Sr2GeS4 (P21/m)
functional: r2SCAN+rVV10
volume: 25 Å³/atom

orthorhombic Na₂AgP (Cmcm, orthorhombic)
functional: r²SCAN
volume: 22 Å³/atom

KNO3 (R3m)
functional: HSE06
volume: 16 Å³/atom
observed: volume 15.92 Å³/atom (diffraction)

orthorhombic Na₂O₂ (sodium peroxide) (Cmce, orthorhombic)
functional: r2SCAN+rVV10
volume: 13 Å³/atom
observed: Na2O2 (P-62m): volume 12.40 Å³/atom (diffraction)

orthorhombic GeOsS (Pmn2₁, orthorhombic)
functional: r²SCAN
volume: 16 Å³/atom

rhombohedral Sc₂ON (R-3m, rhombohedral)
functional: r²SCAN
volume: 11 Å³/atom

K2AuBi (P63/mmc)
functional: r2SCAN+rVV10
volume: 33 Å³/atom

orthorhombic Ba₃MoO₃N₂ (Fmm2, orthorhombic)
functional: r2SCAN+rVV10
volume: 18 Å³/atom

orthorhombic BNH₂ (Amm2, orthorhombic)
functional: HSE06+D3
volume: 9 Å³/atom
observed: BNH2 (P43212): volume 10.14 Å³/atom (diffraction)

Li2BeSiO4 (Pc)
functional: r²SCAN
volume: 9 Å³/atom
observed: volume 8.88 Å³/atom (diffraction)

hexagonal Mg₃NiPt₂Sn₃ (P-62m, hexagonal)
functional: r²SCAN
volume: 18 Å³/atom

InTe (P63/mmc)
functional: r2SCAN+rVV10
volume: 36 Å³/atom
observed: InTe (Fm-3m): volume 29.22 Å³/atom (diffraction)

SrLaOs2N4 (P4/mmm)
functional: r²SCAN
volume: 14 Å³/atom

monoclinic Y₃IrI₃ (P2₁/m, monoclinic)
functional: r2SCAN+rVV10
volume: 32 Å³/atom

tetragonal BaPdSbF (P4/nmm, tetragonal)
functional: r2SCAN+rVV10
volume: 23 Å³/atom

tetragonal YScB₄C₄ (P4/m, tetragonal)
functional: r²SCAN
volume: 10 Å³/atom

TlTe (I4/mcm)
functional: r2SCAN+rVV10
volume: 33 Å³/atom
observed: volume 32.37 Å³/atom (diffraction)

hexagonal Sc₂NCl (P6₃/mmc, hexagonal)
functional: r2SCAN+rVV10
volume: 15 Å³/atom

cubic YB₆ (yttrium hexaboride) (Pm-3m, cubic)
functional: PBEsol
volume: 10 Å³/atom

NaTl2 (P6/mmm)
functional: r²SCAN
volume: 28 Å³/atom

orthorhombic AcScS₃ (Pnma, orthorhombic)
functional: r²SCAN
volume: 23 Å³/atom

cubic CsSnI3 (Pm-3m)
functional: r²SCAN
volume: 48 Å³/atom
observed: CsSnI3 (Pnma): volume 43.59 Å³/atom (300 K, diffraction)

CaPtBi (F-43m)
functional: PBEsol
volume: 25 Å³/atom

cubic Na₃NbS₄ (I-43m, cubic)
functional: r2SCAN+D3
volume: 22 Å³/atom